DFT results

When C24H10F24N10Rh2 in P-1 is calculated with DD-r²SCANH, the theoretical minimum direct band gap is 6.893 eV.
When rhombohedral double perovskite Ba2BiTaO6 is calculated with PBEsol, the theoretical minimum direct band gap is 2.424 eV. Measurements on Ba2BiTaO6 (R-3) find a band gap of 3.2 eV (film, 40 nm, optical absorption).